formula  space group  case  lab value  method  remark  result
C6H11NO5  P1  -  -  r²SCAN+D3(BJ)  -  GH 10.67 GPa; E_Hill 27.75 GPa; Hill-averaged Poisson ratio 0.300
Sn2InAu12  I4/m  -  -  PET-OMAD-S (machine-learned potential)  -  GH 15.83 GPa; E_Hill 45.65 GPa; C11 148.8 GPa; C12 119.5 GPa; C13 123.2 GPa; C33 146.4 GPa
InMnGaF6  P312  -  -  DFT-LDA  -  GH 11.87 GPa; E_Hill 32.74 GPa; C11 88.79 GPa; C12 63.53 GPa; C13 33.40 GPa; C33 37.43 GPa
Ga5C3N  P6_3mc  lattice fixed to that of Al5C3N  -  GGA-PBEsol  -  GH 112.2 GPa; E_Hill 285.1 GPa; C11 371.2 GPa; C12 150.5 GPa; C13 102.8 GPa
B5P2As2Sb  R3m  -  -  PET-OMAD-S (machine-learned potential)  -  GH 101.5 GPa; E_Hill 243.6 GPa; C11 281.7 GPa; C12 67.51 GPa; C13 53.72 GPa; C33 306.5 GPa
In2Hf2C  R-3m  -  -  PET-OMAD-S (machine-learned potential)  -  GH 51.42 GPa; E_Hill 132.3 GPa; C11 194.5 GPa; C12 53.25 GPa; C13 50.67 GPa; C33 234.9 GPa
GaAlNi5Ca  Cmcm  -  -  PET-OMat-S (machine-learned potential)  -  GH 29.80 GPa; E_Hill 81.97 GPa; Hill-averaged Poisson ratio 0.376; polycrystalline longitudinal sound velocity 4.719 km s⁻¹; polycrystalline shear wave velocity 2.107 km s⁻¹; θD^el 298.7 K
rock-salt ZnO  -  -  ZnO (P63mc): Young's modulus 125 GPa (ceramic, approximate, extrapolated to zero porosity, ultrasonic velocity); ZnO (zincite, P63mc): shear modulus 46.3 GPa (298 K, isotropic average, constant electric field)  DFT-LDA  -  GH 92.03 GPa; E_Hill 242.2 GPa; C11 332.9 GPa; C12 161.8 GPa; C44 96.61 GPa
ordered YAs0.75P0.25  Pm-3m  -  -  PET-OMat-S (machine-learned potential)  -  GH 50.40 GPa; E_Hill 123.7 GPa; C11 177.6 GPa; C12 24.66 GPa; C44 37.91 GPa; Hill-averaged Poisson ratio 0.227
HgPtVLi  F-43m  lattice fixed to that of LiVPtZn  -  r²SCAN  -  GH 47.75 GPa; E_Hill 135.1 GPa; C11 283.4 GPa; C12 254.3 GPa; C44 99.68 GPa
TiZnCu2S4  I-4  -  -  GGA-PBEsol  -  GH 21.62 GPa; E_Hill 59.97 GPa; C11 107.8 GPa; C12 77.69 GPa; C13 78.67 GPa
CoMn3V2Ge2  R3m  -  -  MACE-MPA-0 (machine-learned potential)  -  GH 81.19 GPa; E_Hill 213.4 GPa; C11 312.6 GPa; C12 141.7 GPa; C13 123.9 GPa; C33 321.7 GPa
SnCuHf  P6_3/mmc  -  -  PET-OMat-S (machine-learned potential)  -  GH 52.45 GPa; E_Hill 135.7 GPa; ΔE relative to P63mc 21.53 meV/atom; Hill-averaged Poisson ratio 0.293; polycrystalline longitudinal sound velocity 4.077 km s⁻¹; polycrystalline shear wave velocity 2.204 km s⁻¹
LiAu2Al  Fm-3m  on the lattice of ZrAu2Al  -  PET-OMAD-S (machine-learned potential)  -  GH 17.06 GPa; E_Hill 45.27 GPa; C11 55.99 GPa; C12 37.27 GPa; C44 25.49 GPa; Hill-averaged Poisson ratio 0.327
Mg2Pt9Pd  P4/mmm  -  -  PET-OMat-S (machine-learned potential)  -  GH 68.26 GPa; E_Hill 183.1 GPa; C11 250.7 GPa; C12 169.6 GPa; C13 158.3 GPa; C33 258.5 GPa
CdK2GeO4  I-4  -  -  GGA-PBEsol  -  GH 15.09 GPa; E_Hill 41.13 GPa; C11 113.3 GPa; C12 33.44 GPa; C13 46.87 GPa
Rh12V3Ti  Im-3m  -  -  PET-MAD-S 1.6 (machine-learned potential)  -  GH 135.9 GPa; E_Hill 341.4 GPa; C11 359.5 GPa; C12 169.7 GPa; C44 172.9 GPa; Hill-averaged Poisson ratio 0.256
VAu3  Pm-3m  -  -  GGA-PBEsol  doubtful  GH 24.12 GPa; E_Hill 68.95 GPa; Hill-averaged Poisson ratio 0.429; polycrystalline longitudinal sound velocity 3.477 km s⁻¹; polycrystalline shear wave velocity 1.225 km s⁻¹; θD^el 162.6 K
FeRu7  Fm-3m  -  -  PET-OMat-S (machine-learned potential)  -  GH 158.8 GPa; E_Hill 394.9 GPa; C11 388.8 GPa; C12 190.3 GPa; C44 217.6 GPa; Hill-averaged Poisson ratio 0.243
SnZnTl2Se4  I-42m  -  -  GGA-PBEsol  -  GH 15.38 GPa; E_Hill 39.67 GPa; C11 48.20 GPa; C12 19.68 GPa; C13 18.42 GPa
Ta3Fe2Cu  P4/mmm  -  -  MACE-MPA-0 (machine-learned potential)  -  GH 35.57 GPa; E_Hill 99.82 GPa; C11 236.5 GPa; C12 172.7 GPa; C13 169.2 GPa; C33 161.7 GPa
CO2  P4_2/mnm  -  CO2 (Pa-3): Poisson's ratio 0.26 (80 K); CO2 (solid, Pa-3): Young's modulus 13.12 GPa (80 K)  MACE-MPA-0+D3(BJ) (machine-learned potential)  doubtful: it relaxed to a cell whose proportions differ from the given one's by over 8%  GH 2.69 GPa; E_Hill 7.21 GPa; ΔE relative to Pnma -8.16 meV/atom; Hill-averaged Poisson ratio 0.342
SrNbNO2  P4/mmm  -  -  PET-MAD-S 1.6 (machine-learned potential)  -  GH 112.5 GPa; E_Hill 278.5 GPa; ΔE relative to Ima2 84.65 meV/atom; Hill-averaged Poisson ratio 0.238; polycrystalline longitudinal sound velocity 7.579 km s⁻¹; polycrystalline shear wave velocity 4.446 km s⁻¹
NbRuCoGa  F-43m  on the lattice of NbRuCoAl  -  PET-OMat-S (machine-learned potential)  -  GH 61.06 GPa; E_Hill 166.5 GPa; C11 243.6 GPa; C12 181.9 GPa; C44 96.25 GPa; Hill-averaged Poisson ratio 0.363